rock salt PbSe (Fm3̄m) by vdW-DF3-opt2 => energy of formation -0.6 eV/atom; vs observed: formation enthalpy = -102.9 kJ/mol (298 K)
cubic BaF2 (Fm-3m) by r2SCAN0 => calculated band gap 9.9 eV; vs observed: band gap = 10.5 eV
BiO(IO₃) (Pca2₁) by rVV10 => lattice constant a 5.712 Å, lattice constant b 11.162 Å, lattice constant c 5.792 Å; vs observed: a = 5.658, b = 11.039, c = 5.748 Å (296 K, diffraction, on the paper's own axes)
D019 YAl3 (P63/mmc) by BLYP => lattice constant a 6.420 Å, lattice constant c 4.639 Å; vs observed: a = 6.276, c = 4.582 Å (Ni3Sn type, single crystal, X-ray diffraction)
LaCoGe₃ (I4mm) by r2SCANh => volume 18 Å³/atom; vs observed: volume = 18.67 Å³/atom (diffraction)
delafossite CuInO2 (R-3m) by DFT-LDA (remark: the highest polar mode's) => TO phonon at Γ 648 cm⁻¹
C49 ZrSi₂ by PBE0 => energy of formation -0.7 eV/atom; vs observed: formation enthalpy = -159 kJ/mol (C49, 298 K)
ordered Ba₀.₉Sr₀.₁TiO₃ (P4) by hybrid DFT (HSE06) (remark: of the electrons alone, at long wavelengths) => refractive index 2.22, birefringence 0.111
C15 ZrMo2 (Fd-3m) by rev-vdW-DF2 => isotropic shear modulus 57.7 GPa, isotropic Young's modulus 158 GPa, isotropic Poisson's ratio 0.367, elastic constant C11 263 GPa, elastic constant C12 164 GPa, elastic constant C13 164 GPa; vs observed: shear modulus = 66.1 GPa (C15 Laves, polycrystal, sample with 5% Mo, corrected for porosity, ultrasonic pulse-echo)
La3Te4 (I-43d) by BEEF-vdW => lattice constant a 9.762 Å; vs observed: a = 9.634 Å (Th3P4 type)
Ba₄Ru₃O₁₀ (Cmce) by vdW-DF3-opt2 => lattice constant a 5.746 Å, lattice constant b 13.255 Å, lattice constant c 13.029 Å; vs observed: a = 5.759, b = 13.228, c = 13.034 Å (single crystal, 20 K, synchrotron single-crystal X-ray diffraction, on the paper's own axes)
altaite (PbTe) by OFR2 => volume 34 Å³/atom; vs observed: volume = 33.73 Å³/atom (diffraction)
Ca₁₂Al₁₄O₃₃ (I4̄) by r2SCAN+D4 (remark: without LO-TO splitting) => top optical phonon 939 cm-1
AlB2-type CrB₂ by DFT (PBE) => lattice constant a 2.955 Å, lattice constant c 3.051 Å; vs observed: a = 2.969 Å (hexagonal)
alpha-SrTa₂O₆ by revTPSS => lattice constant a 11.073 Å, lattice constant b 7.665 Å, lattice constant c 5.628 Å; vs observed: a = 11.013, b = 7.632, c = 5.621 Å (diffraction, on the paper's own axes)
Ba3V2O8 (R-3m) by r2SCAN+rVV10 (remark: without LO-TO splitting) => top optical phonon 875 cm-1